Computed values

formula & symmetry & case & method & remark & cell volume per atom [Å^3/atom] & measured \\
\hline
TaNbP$_{2}$ & P3m1 & - & DFT-LDA & - & 18.5 & - \\
In$_{4}$P$_{3}$As & P3m1 & - & SevenNet-l3i5 (machine-learned potential) & - & 27.2 & - \\
Sn4GeSi3 & Pm & - & DFT (PBE) & - & 28.4 & - \\
Li2O & Fm-3m & +1.6% biaxial strain in the (111) plane & DFT (PBEsol) & - & 8.2 & unstrained Li2O (Fm-3m): volume 8.19 Å³/atom (diffraction) \\
ReWS$_{2}$Se$_{2}$ & P$\bar{6}$m2 & - & PBE+D3(BJ) & - & 18.7 & - \\
perite (PbBiO$_{2}$Cl) & - & -3% equibiaxial strain in (100) & DFT (PBEsol) & - & 18.3 & unstrained PbBiO2Cl (Cmcm): volume 19.49 Å³/atom (diffraction) \\
BaPbZrNbO$_{6}$ & P4$_{2}$/mmc & - & DFT (PBEsol) & - & 13.9 & - \\
PdPtOTe & Pmm2 & - & DFT (PBEsol) & - & 18.5 & - \\
AgInAsCl & I2$_{1}$2$_{1}$2$_{1}$ & - & DFT (PBE) & - & 29.8 & - \\
Li4AgF5 & R-3m & +1% biaxial strain in the (0001) plane & DFT (PBE) & - & 9.7 & - \\
In$_{2}$GaAsSb$_{2}$ & P3m1 & - & DFT-LDA & - & 29.7 & - \\
SbB$_{2}$As$_{3}$ & P$\bar{6}$m2 & - & optB88-vdW & - & 22.6 & - \\
GaAl$_{3}$As$_{4}$ & P$\bar{3}$m1 & -2.4% equibiaxial strain in (11$\bar{2}$0) & GFN1-xTB (tight binding) & doubtful: it relaxed to a cell whose proportions differ from the given one's by over 8% & 17.2 & - \\
Fe$_{7}$Mo & Im$\bar{3}$m & - & MACE-MPA-0 (machine-learned potential) & - & 12.2 & - \\
In$_{4}$Ga$_{3}$AlN$_{8}$ & P$\bar{4}$ & +2% equibiaxial strain in (001) & MACE-MPA-0 (machine-learned potential) & - & 13.7 & - \\
ScAuGe & P6$_{3}$mc & pressurized to 5 GPa & DFT (r2SCAN) & - & 17.9 & ScAuGe (P63mc) at ambient pressure: volume 18.34 Å³/atom (diffraction) \\
ZrPt3Si3Ge & Pm & - & PET-MAD-S 1.6 (machine-learned potential) & - & 16.1 & - \\
Ba$_{2}$FeNbO$_{6}$ & P4/mmm & - & PET-OMat-S (machine-learned potential) & not the ground state & 14.0 & - \\
Na$_{2}$In$_{2}$GeS$_{6}$ & Cc & - & DFT (PBE) & - & 26.7 & volume 25.07 Å³/atom (293 K, diffraction) \\
EuSrSeTe & R3m & uniaxially strained by -3% along [0001] & DFT (PBE) & - & 32.6 & - \\
Ba$_{2}$SrTi$_{3}$O$_{9}$ & P4mm & -1.6% equibiaxial strain in (001) & revPBE & - & 13.4 & - \\
KCuH3 & I4/mcm & -1.5% biaxial strain in the (001) plane & PET-OMAD-S (machine-learned potential) & - & 10.9 & - \\
antifluorite Mg$_{2}$Si & - & - & DFT-LDA & - & 20.4 & volume 21.34 Å³/atom (diffraction) \\
WMo$_{2}$N$_{3}$ & P$\bar{6}$m2 & -1% equibiaxial strain in (11$\bar{2}$0) & DFT (r2SCAN) & - & 9.9 & - \\